First-principles data

* Ge₂Cd₂STe₃ (space group P4/mmm): vdW-DF2 volume 30.1 Å³ per atom
* 1T-PtTe₂, -2% biaxial strain parallel to (0001): HSE06 volume 25.8 Å³ per atom; vs experiment: unstrained PtTe2 (P-3m1): volume = 24.43 Å³/atom (diffraction)